## TaAlO$_4$ (Cmcm, No. 63)
SevenNet-l3i5 (machine-learned potential) results
average volume per atom: 12.3 Å3/atom
observed: TaAlO4 (C2/m): volume 11.73 Å³/atom (diffraction)

## CeAu2In (Fm-3m)
PBEsol results
heat of formation: -0.63 eV/atom

## PtPu (Pm-3m, No. 221)
MACE-MPA-0 (machine-learned potential) results
remark: without LO-TO splitting
ω$_{max}$(Γ): 83 cm-1

## gupeiite (Fe$_3$Si), -1.5% [111] uniaxial strain
PBEsol results
remark: doubtful
E(ε) − E(0): 3.254 meV/atom

## Be$_3$MgPo$_4$ (P-43m, No. 215)
HSE06 results
average volume per atom: 27.7 Å3/atom

## C$_6$H$_{10}$Cl$_4$N$_4$Pt (P-1, No. 2), under 2 GPa pressure
optB88-vdW results
theoretical energy gap: 2.21 eV

## Zr$_2$Hf$_2$S$_7$Se (P3m1, No. 156), +2% [0001] uniaxial strain
HSE06+D3 results
average volume per atom: 23.8 Å3/atom

## Cu3Al2InSe6 (C2)
HSE06+D3 results
unit-cell parameter a: 12.59 angstrom
length of lattice vector b: 5.619 angstrom
cell parameter along the c axis: 7.976 angstrom
calculated density: 5.175 g/cm^3
mean nearest-neighbor separation: 2.459 angstrom
β angle of the conventional unit cell: 108.6 °